Calculated properties

DFT-r2SCAN gives Nb6IrSi (space group Pm-3) an enthalpy of formation of -0.43 eV per atom.
DFT-HSE06 gives LiAlGe₂P₄ (space group I4̄) an enthalpy of formation of -0.35 eV per atom.
r2SCAN+rVV10 gives indium sulfide (space group P6₃mc) an enthalpy of formation of -0.74 eV per atom. Experiment gives In2S3 (I41/amd) a formation enthalpy of -355.8 kJ/mol (298 K).
r2SCAN+D4 gives Bi₃SbS₆ (space group C2/m) an enthalpy of formation of -0.35 eV per atom.
r2SCANh gives Ba4Ni3O9 (space group P321) an enthalpy of formation of -2.11 eV per atom.
DFT-r2SCAN predicts that MgSc₇S₈ (space group Fm3̄m) has an enthalpy of formation of -2.02 eV per atom.
r2SCAN+rVV10 gives ScGeTe (space group P4/nmm) an enthalpy of formation of -0.90 eV per atom.
DFT-r2SCAN predicts that ScWC₂ (space group R3̄m) has an enthalpy of formation of -0.48 eV per atom.
DFT-r2SCAN predicts that NaTmO₂ (space group R3̄m) has an enthalpy of formation of -3.15 eV per atom.
DFT-r2SCAN gives FePd₃ (space group R3̄m) an enthalpy of formation of -0.15 eV per atom. Experimentally, FePd3 (Pm-3m) has a formation enthalpy of -63.99 kJ/mol, or -0.1658 eV/atom (high-temperature direct synthesis calorimetry).
DFT-r2SCAN predicts that Hf4TeS (space group P-3m1) has an enthalpy of formation of -0.81 eV per atom.
PBE0 gives lanthanum scandate (space group R3c) an enthalpy of formation of -3.68 eV per atom.
DFT-HSE06 predicts that Na₅VS₄ (space group P2₁/m) has an enthalpy of formation of -1.24 eV per atom.
r2SCAN+rVV10 gives Li2GeSe3 (space group Cmc21) an enthalpy of formation of -0.89 eV per atom.
DFT-r2SCAN gives AcGaN₂ (space group P2₁2₁2₁) an enthalpy of formation of -0.88 eV per atom.
DFT-HSE06 predicts that K₂SrAs₆ (space group Pa3̄) has an enthalpy of formation of -0.39 eV per atom.
rev-vdW-DF2 gives Pd5P8S2 (space group P21/c) an enthalpy of formation of -0.45 eV per atom.
DFT-r2SCAN gives Tb6IrSe5 (space group C2/m) an enthalpy of formation of -1.92 eV per atom.
optB86b-vdW gives 2H-TaSe2 (space group P63/mmc) an enthalpy of formation of -0.81 eV per atom.
DFT-r2SCAN gives Sc₁₇Ti₁₈N₃₆ (space group C2/m) an enthalpy of formation of -2.04 eV per atom.
r2SCAN+rVV10 predicts that Ge₆W₈Mo₃As₆Te₆Se₂S₁₄ (space group P3) has an enthalpy of formation of -0.52 eV per atom.
r2SCAN+rVV10 predicts that LuScBr4Cl2 (space group C2/m) has an enthalpy of formation of -2.16 eV per atom.
DFT-r2SCAN predicts that ReCoB (space group Pnma) has an enthalpy of formation of -0.22 eV per atom.
DFT-r2SCAN gives 27R-silicon carbide (space group R3m) an enthalpy of formation of -0.30 eV per atom. In experiments on SiC (phase not stated), the formation enthalpy is -65.3 kJ/mol (298 K).